DFT results

Q: What does PBEsol give for MgHg2BeZn2S6 in Cm?
A: The volume per atom is 21 Å3/atom.

Q: What does PBEsol give for Sr4AsBiO in I4mm (remark: doubtful: two programs disagree under PBEsol)?
A: The mean electronic dielectric constant ε_∞ is 8.927 and the isotropically averaged refractive index n(λ → ∞) is 2.988.

Task: estimate the rVV10 result for ordered WS0.75Se1.25 in #156 ((0001) in-plane biaxial strain of +1.2%).
Answer: energy difference ΔE with respect to the unstrained lattice 4.091 meV per atom and mean in-plane stress (negative in compression) 2.644 GPa

Q: What does CAM-B3LYP give for ZnSiO3 in #38 (lattice parameters set to ZnGeO3 values)?
A: The calculated bandgap is 7.7 eV.

Q: What does PET-OMAD-S (machine-learned potential) give for VMo in Pm-3m?
A: The heat of formation is -0.1 eV atom⁻¹.

Task: estimate the PBEsol result for LaCuGe in P-6m2.
Answer: room-temperature resistivity 56 micro-ohm cm

Q: What does LAK give for PbRuTeO6 in #149 (pressurized to 5 GPa)?
A: The volume per atom is 14 Å3/atom.

Task: estimate the r2SCAN result for Cs2LiCdF6 in #139 (remark: doubtful: the average over energy may be far from the value at the Fermi level itself, and can even change the other way).
Answer: D(E) averaged from about 0.2 eV below to about 0.2 eV above E_F 0.803 states/eV per atom

Task: estimate the PBEsol result for ordered Cd0.6Hg0.4S0.8Te0.2 in #160.
Answer: lowest zone-center optical phonon frequency (negative if imaginary) 17.08 cm⁻¹

Q: What does HSE06 give for Cs2Pt3Se4 in #69?
A: The calculated bandgap is 2.2 eV.

Q: What does r2SCAN give for luzonite-type In0.25Ga0.75N?
A: The a-axis length is 4.631 angstrom, the ρ is 6.353 g/cm³, the mean NN distance is 1.989 angstrom, the distance from gallium to the closest atom in its first coordination shell is 1.970 angstrom and the longest Ga bond length in the first coordination shell is 1.970 angstrom.

Q: What does SCAN+rVV10 give for CuV2O6 in #2 (+1% uniaxial deformation along [001], cell otherwise fixed)?
A: The highest spin moment of any atom is 0.685 μB.
Experiment gives unstrained CuV2O6 (triclinic, P-1) an ordered moment of 0.7 μB (for Cu, 0 K, powder neutron diffraction with NMR extrapolation).

Q: What does HSE06 give for Zr2PdNiCu2In2 in #115?
A: The heat of formation is -0.5 eV atom⁻¹.

Task: estimate the r2SCAN result for Ga4AlP2N2Sb in #44.
Answer: mean N–neighbor distance (4 nearest neighbors) 2.019 angstrom

Q: What does HSE06 give for ZnCuSb2 in #38 (remark: doubtful: it includes the strain energy of another functional's geometry)?
A: The heat of formation is 0.0 eV atom⁻¹.

Q: What does PET-OMAD-S (machine-learned potential) give for SrCu2Al3 in P6/mmm?
A: The B_0 is 76 GPa.

Q: What does HISS give for MgAl5 in #189 (lattice parameters set to MgGa5 values) (remark: doubtful)?
A: The D(E) averaged from about 0.2 eV below to about 0.2 eV above E_F is 0.357 states/eV per atom.

Task: estimate the PET-OMAD-S (machine-learned potential) result for ordered Mg0.5Zn0.5O in #129 (uniaxially strained by +3% along [100]).
Answer: mean phonon thermal conductivity κ_ph at a temperature of 300 K 7.665 W/m·K, κ_L perpendicular to c at 300 K 7.754 W/m·K, lattice thermal conductivity in the c direction at 300 K 7.487 W/m·K and average κ_L at 300 K (isotopically pure) 7.757 W/m·K

Q: What does PBEsol give for Ba2Cr2OSe2F2 in I4/mmm (remark: not the ground state)?
A: The single-crystal elastic constant C13 is 41.01 GPa, the single-crystal elastic constant C33 is 75.92 GPa, the single-crystal elastic constant C44 is 33.09 GPa, the highest spin moment of any atom is 3.090 μB, the Poisson's ratio (Hill) is 0.277 and the polycrystalline longitudinal sound velocity is 4.241 km/s.

Task: estimate the HSE03 result for ordered Cd0.75Hg0.25Se0.5S0.25Te0.25 in #8.
Answer: reciprocal of the direction-averaged inverse hole effective mass 0.220 m0, arithmetic mean of the Voigt and Reuss shear moduli 15.82 GPa, E_VRH 42.72 GPa, maximum phonon frequency at Γ (simulation cell) 248.1 cm⁻¹, Poisson's ratio (Hill) 0.351 and polycrystalline longitudinal sound velocity 3.394 km/s

Task: estimate the r2SCAN result for ordered BaS0.5Se0.5 in #166.
Answer: volume per atom 35 Å3/atom

Q: What does r2SCAN give for InGa2AlSb4 in I-42m?
A: The lowest zone-center optical phonon frequency (negative if imaginary) is 53.90 cm⁻¹.

Q: What does HSE06 give for GeSi5 in #119 (-2.4% uniaxial deformation along [001], cell otherwise fixed)?
A: The calculated bandgap is 0.8 eV.

Q: What does LDA give for ordered MgSe0.4Te0.6 in #119 (uniaxially strained by -1.6% along [001])?
A: The energy difference ΔE with respect to the unstrained lattice is 0.475 meV per atom and the axial stress under uniaxial loading (tensile positive) is -0.294 GPa.

Q: What does AM05 give for HgAuBi2As2 in #6?
A: The calculated bandgap is 0.0 eV.

Task: estimate the r²SCAN+SOC result for stannite-type Cu2HgGeS4 (sheared by +3.38% between the [001] and [110] axes).
Answer: energy difference ΔE with respect to the unstrained lattice 2.783 meV per atom and shear stress σ_s 1.330 GPa

Task: estimate the PBEsol result for SbGa3N3As in #156.
Answer: heat of formation 0.0 eV atom⁻¹

Task: estimate the r2SCAN result for Nb5Hf in #12 (uniaxially strained by -0.5% along [100]).
Answer: longest Hf bond length in the first coordination shell 3.364 angstrom

Q: What does HSE06 give for PdNiP in P-62m?
A: The volume per atom is 12 Å3/atom.

Task: estimate the PBEsol result for CsBi2F7 in Cmmm (-0.75% uniaxial strain along [001]).
Answer: volume per atom 19 Å3/atom

Q: What does PBEsol give for ordered Hf0.5Zr0.5WGe in #107?
A: The single-crystal elastic constant C33 is 342.4 GPa, the single-crystal elastic constant C44 is 69.13 GPa and the Poisson's ratio (Hill) is 0.386.

Task: estimate the vdW-DF-cx result for ordered HfTiGe0.5Si0.5 in #99.
Answer: heat of formation -0.8 eV atom⁻¹